Computed values

Formula	Symmetry	Case	experimental value	Theory	Average volume per atom [A^3/atom]
L11 NiCu	R-3m	-	-	EAM (force field)	11.3
KNa2CuO2	I4mm	at 8 GPa	-	LDA	13.6
Cd2MgSe3	P3m1, #156	-	-	PET-OMAD-S (machine-learned potential)	27.5
Ti3AlC	Pm-3m	-2.25% biaxial strain in the (001) plane	-	PBEsol	13.7
ZnTe	-	P = 2 GPa	ZnTe (F-43m) at ambient pressure: volume = 28.22 Å³/atom (diffraction)	LAK	29.1
Al4WTa	P4/mmm, #123	-	-	RPBE	16.3
Bi2Mg2Ba	P-3m1, #164	-	volume = 33.63 Å³/atom (diffraction)	PBEsol	33.3
GaSc3N4	R-3m, #166	-	-	PET-OMAD-S (machine-learned potential)	10.7
PtZrGe	F-43m, #216	P = 12 GPa	PtZrGe (Pnma) at ambient pressure: volume = 16.91 Å³/atom (295 K, diffraction)	PBEsol	18.0
zinc-blende AlP	-	-	-	PET-OMat-S (machine-learned potential)	20.9
Al4SbAs3	I-42m, #121	-	-	PBE	25.1
YGaN2	P3m1	-	-	LDA	14.3
Rh3YC	Pm-3m, #221	-	-	LDA	13.8
Ru3NbTi2	P4/mmm, #123	-	-	PBE	15.1
NiAs-type TiAs	P6_3/mmc, #194	-	-	MACE-MPA-0 (machine-learned potential)	18.1
Li3Sb	Fm-3m, #225	-	volume = 17.75 Å³/atom (diffraction)	PBEsol	17.2